Calculated properties

B2 RuGa (Pm-3m)
functional: HSEsol
lattice constant a: 2.970 Å
measured: a = 3.01 Å (diffraction)